LDA gives orthorhombic HfZrMoSi2 (#65) a volume of 16.2 Å³ per atom.
PET-OMat-S (machine-learned potential) gives orthorhombic MoCoGe (#62) a volume of 13.5 Å³ per atom.
PET-OMat-S (machine-learned potential) gives Ru4GeSi3 (P4/mmm) a volume of 13.0 Å³ per atom.
r²SCAN+D4 predicts that hexagonal BaCaAs2 (#187) has a volume of 31.3 Å³ per atom.
Stillinger-Weber (force field) predicts that orthorhombic CdZn2STe2 (#44) has a volume of 27.1 Å³ per atom.
PBEsol gives tetragonal Pt2CuAl (#123) a volume of 13.6 Å³ per atom.
r2SCAN gives trigonal In3SbTe2 (IST) (#164) a volume of 29.4 Å³ per atom.
r2SCAN predicts that monoclinic Pd5Au7 (#12) has a volume of 16.4 Å³ per atom.
PET-MAD-S 1.6 (machine-learned potential) gives tetragonal Ta3Cd2 (#139) (remark: doubtful: it relaxed to a cell whose proportions differ from the given one's by over 8%) a volume of 19.1 Å³ per atom.
PET-OMAD-S (machine-learned potential) gives rhombohedral ScHf2Zr4 (#166) a volume of 22.3 Å³ per atom.
PBEsol gives orthorhombic Co7Pt (#71) a volume of 11.1 Å³ per atom.
SevenNet-0 (machine-learned potential) predicts that hexagonal Ti2CuAl3 (#194) has a volume of 15.4 Å³ per atom.
PET-OMat-S (machine-learned potential) predicts that orthorhombic BaBiCuS3 (#63) has a volume of 24.5 Å³ per atom.
PET-OMat-S (machine-learned potential) gives monoclinic LaAu3Ge (#8) a volume of 21.9 Å³ per atom.
PBEsol predicts that CuLi4 (I4/m) has a volume of 15.5 Å³ per atom.
MACE-MPA-0 (machine-learned potential) gives monoclinic Ca2ZrSnPN3 (#6) a volume of 15.7 Å³ per atom.
SevenNet-0 (machine-learned potential) gives tetragonal Sc4CNO2 (#139) a volume of 11.7 Å³ per atom.
EAM (force field) gives monoclinic TaWCo3 (#9) (remark: doubtful: it relaxed to a cell whose proportions differ from the given one's by over 8%) a volume of 13.2 Å³ per atom.
r2SCAN predicts that tetragonal BeHgS2 (#122) has a volume of 19.3 Å³ per atom.
r2SCAN predicts that Zn5Se3Te2 (R3m) has a volume of 25.0 Å³ per atom.
HSE06 gives orthorhombic CdZn2S3 (#44) a volume of 21.6 Å³ per atom.
r2SCAN gives hexagonal CsRbMn2Br6 (#187) (remark: not the ground state) a volume of 32.6 Å³ per atom.
r²SCAN-L predicts that monoclinic KLaZr2O6 (#12) has a volume of 19.0 Å³ per atom.
r2SCAN predicts that monoclinic CsAg3Te2 (#12) has a volume of 39.4 Å³ per atom.
vdW-DF3-opt2 gives ilmenite-type magnesium metastannate a volume of 11.5 Å³ per atom.
r2SCAN gives rhombohedral La6IrCo (#148) a volume of 34.2 Å³ per atom.
LAK predicts that diamond-cubic Ge (Fd-3m) has a volume of 24.3 Å³ per atom. In the lab, it shows a volume of 22.63 Å³/atom (diffraction).
SevenNet-0 (machine-learned potential) predicts that tetragonal Ba2LiAgCu2As4 (#115) has a volume of 21.6 Å³ per atom.
PBEsol predicts that rhombohedral Sb3As (#166) has a volume of 27.9 Å³ per atom.
r2SCAN gives tetragonal HfTa2Mn3 (#123) a volume of 14.6 Å³ per atom.
r²SCAN+rVV10 predicts that tetragonal Ti2MnIn (#123) has a volume of 15.8 Å³ per atom.
r2SCAN predicts that tetragonal Cs4CrSe4 (#121) has a volume of 41.0 Å³ per atom.